Computed values

ZrVO4 (P2/c, no. 13) by r2SCAN+U -> mean atomic volume 10.4 Å³ per atom
NaAu3O4 (P2_1/c, no. 14) by r2SCAN -> mean atomic volume 14.3 Å³ per atom
CaFeSi2O6 (C2/c) by r2SCAN -> mean atomic volume 11.2 Å³ per atom [experiment: volume = 11.23 Å³/atom (100 K, diffraction)]
NaGaTe2 (I-42d, no. 122) by r2SCAN -> mean atomic volume 33.8 Å³ per atom
SnTe2 (I-42d, no. 122) by HSE06+D3 -> mean atomic volume 34.8 Å³ per atom
Er5Ni2Sb (I4/mcm), no spin by r2SCAN -> mean atomic volume 23.2 Å³ per atom
Ni3Hg2S2 (R-3m) by r2SCAN -> mean atomic volume 16.7 Å³ per atom
Li2ZnSe2 (P3m1, no. 156) by r2SCAN -> mean atomic volume 19.1 Å³ per atom